First-principles data

LaYLu2O6 (space group P4/mmm) by RPBE → mean atomic volume 15.2 A^3/atom
monoclinic WMoGe2Si2 (space group Cm), +2% biaxial strain parallel to (001) by r2SCAN → mean atomic volume 14.7 A^3/atom
δ-niobium nitride by PBEsol → mean atomic volume 10.4 A^3/atom [observed: volume = 10.47 Å³/atom (diffraction)]
orthorhombic IrCo2Si6 (space group Immm) by PW91 → mean atomic volume 13.9 A^3/atom
tetragonal Sr2CuO4 (space group I4/mmm), ε_[001] = +1.5%, uniaxial by LDA → mean atomic volume 12.5 A^3/atom
RuCo3 (space group Cmmm) by PBE → mean atomic volume 11.7 A^3/atom
monoclinic Cu2CdSnO4 (space group C2/m), -2% biaxial strain parallel to (001) by PET-MAD-S 1.6 (machine-learned potential) → mean atomic volume 13.7 A^3/atom
GeZr2SiO8 (space group Cmmm), Cmm2 order with 80% unlike pairs by PBE → mean atomic volume 11.0 A^3/atom
hexagonal WS2 (tungsten disulfide) (space group P6_3/mmc), under an applied pressure of 3 GPa by PBE+D3(BJ) → mean atomic volume 16.6 A^3/atom [observed: WS2 (P63/mmc) at ambient pressure: volume = 17.68 Å³/atom (diffraction)]
orthorhombic WMo2VSe8 (space group Pmm2) by GFN1-xTB (tight binding) (remark: doubtful: it relaxed to a cell whose proportions differ from the given one's by over 8%) → mean atomic volume 18.7 A^3/atom
4H-SiC (space group P63mc), +2.4% biaxial strain in the (0001) plane by r2SCAN → mean atomic volume 10.8 A^3/atom [observed: unstrained SiC (R3m): volume = 10.35 Å³/atom (diffraction)]
rhombohedral ordered Sc0.5Al0.5N (space group R3m) by PET-OMAD-S (machine-learned potential) → mean atomic volume 12.3 A^3/atom
trigonal La3YO6 (space group P3m1) by AM05 → mean atomic volume 15.4 A^3/atom
monoclinic HfW3Mo2N6 (space group C2/m), under an applied pressure of 2 GPa by LDA → mean atomic volume 9.9 A^3/atom
B2 potassium iodide by PBE → mean atomic volume 40.5 A^3/atom [observed: KI (Fm-3m): volume = 43.78 Å³/atom (diffraction)]
monoclinic Y2TaSbO8 (space group Cm) by PBE → mean atomic volume 13.5 A^3/atom
NiAs-type molybdenum mononitride, +2.25% biaxial strain parallel to (11-20) by WC → mean atomic volume 10.2 A^3/atom [observed: unstrained MoN (P63mc): volume = 10.01 Å³/atom (diffraction)]
Ga2Al2N3Sb (space group Pm) by r2SCAN → mean atomic volume 14.9 A^3/atom
tetragonal Pb3Ti2SiO9 (space group P4/mmm), under an applied pressure of 5 GPa by PBEsol → mean atomic volume 11.2 A^3/atom
orthorhombic YSc3InN5 (space group Imm2), under an applied pressure of 10 GPa by MACE-MPA-0 (machine-learned potential) → mean atomic volume 11.8 A^3/atom
hexagonal WN2 (tungsten dinitride) (space group P-6m2) by SevenNet-0 (machine-learned potential) → mean atomic volume 9.7 A^3/atom [observed: WN2 (R-3m): volume = 13.18 Å³/atom (diffraction)]
cubic GeTe (space group Fm-3m) by SCAN → mean atomic volume 25.9 A^3/atom [observed: volume = 26.81 Å³/atom (diffraction)]
silicon-I by PBE → mean atomic volume 20.4 A^3/atom [observed: volume = 20.02 Å³/atom (diffraction)]
hexagonal K5AgSe3 (space group P-62m), -1.5% biaxial strain parallel to (0001) by PBE+D3(BJ) → mean atomic volume 34.0 A^3/atom